Mo4S7Se [Cm] was studied in r²SCAN+D3(BJ), where its shortest distance from Se to its first shell of neighbours equals 2.517 Å and its longest distance from Se to its first shell of neighbours equals 2.520 Å.
Within PET-MAD-S 1.6 (machine-learned potential), hexagonal SiSn [P6₃mc] (+1% [11̄00] uniaxial strain) is found to have a volume of 28 Å³/atom.
Within MACE-MPA-0 (machine-learned potential), tetragonal NbDyS₄ [I4̄m2] is found to have an energy of formation of -1.2 eV/atom.
When Al0.5Ga1.5O3 (alloy, monoclinic beta, C2/m) is measured, the band gap is 5.15 eV (film, XPS energy loss onset). Within revPBE, monoclinic AlGa₃O₆ [Cm] ((010)-plane biaxial strain: -0.5%) is found to have a calculated smallest direct gap of 2.775 eV.
monoclinic GaIn₂PAs₂ [Cm] was studied in DFT-PBE (remark: doubtful: it includes the strain energy of another functional's geometry), where its energy of formation equals -0.3 eV/atom.
Within DFT-PBEsol, a 2D sheet of Sb₂SeTe₂ (in-plane ε_xx = ε_yy = +1.6%) is found to have an energy relative to the unstrained cell of 3.663 meV/atom and a mean in-plane stress, positive in tension of 1.240 N/m.
As measured, Ti (P6/mmm) has a = 4.62, c = 2.829 Å (300 K, X-ray diffraction). As measured, Ti (α, hexagonal, P63/mmc) has a density of 4.5 g/cm³. Within DFT-PBEsol, hexagonal titanium (Ti) [P6/mmm] is found to have a density of 4.825 g/cm³, a mean distance to the nearest neighbour of 2.671 Å, a lattice constant a of 4.514 Å, a lattice constant c of 2.800 Å and a shortest distance from Ti to another atom of 2.606 Å.
Within DFT-PBEsol, hexagonal V₂PbBaSe₆ [P6̄m2] (under an applied pressure of 2 GPa) is found to have a net moment of 0.2 μB/atom.
Experiment gives GaAs0.75Sb0.25 (alloy, F-43m) a band gap of 1.08 eV (film, 300 K, photoemission). Within HSEsol, cubic Ga₄SbAs₃ [P4̄3m] is found to have a calculated smallest direct gap of 0.471 eV.
Within DFT (LDA), Cd7S5Se2 [I-4m2] (+3.38% shear strain between [001] and [110]) is found to have a calculated band gap of 0.6 eV.
Within DFT (r2SCAN), trigonal Ti₃Hf₃C₄ [P3m1] is found to have an energy of formation of -0.8 eV/atom.
B6N5Sb [Amm2] was studied in revPBE+D3(BJ), where its density of states within about 0.4 eV of the Fermi level equals 0.127 states/eV per atom.
orthorhombic Cr₂PBr₂I [Pmm2] was studied in rev-vdW-DF2, where its lattice constant a equals 3.658 Å, its lattice constant b equals 5.363 Å, its lattice constant c equals 7.466 Å, its density equals 4.781 g/cm³ and its mean distance to the nearest neighbour equals 2.492 Å.
rhombohedral Al₂PSb [R3m] ((0001)-plane biaxial strain: -1%) was studied in DFT-PBE, where its lattice constant a equals 4.098 Å, its lattice constant c equals 20.49 Å, its density equals 3.454 g/cm³, its mean distance to the nearest neighbour equals 2.460 Å, its shortest distance from Al to its first shell of neighbours equals 2.388 Å and its longest distance from Al to its first shell of neighbours equals 2.675 Å.
cubic FeCo [Pm3̄m] (-2% [111] uniaxial strain) was studied in PET-OMat-S (machine-learned potential), where its energy relative to the unstrained cell equals 4.581 meV/atom and its uniaxial stress, positive in tension equals -6.565 GPa.
Within DFT-PBE, orthorhombic VTiO₄ [Pmn2₁] is found to have a largest spin moment on one atom of 0.715 μB and an energy relative to the I-4m2 structure of -2.83 meV/atom.